First-principles data

1. ZnSb2 (Pna2_1): r²SCAN volume 31.2 Å3/atom
2. SOCl2 (P21/m), at 2 GPa: HSE06+D3(BJ) volume 21.0 Å3/atom
3. Mg3ScAg4 (P4/mmm): LDA volume 17.5 Å3/atom
4. NbSe2Cl2 (C2/m): PET-OMAD-S+D3(BJ) (machine-learned potential) (remark: doubtful: it relaxed to a cell whose proportions differ from the given one's by over 8%) volume 21.0 Å3/atom; vs experiment: NbSe2Cl2 (P-1): volume = 23.68 Å³/atom (diffraction)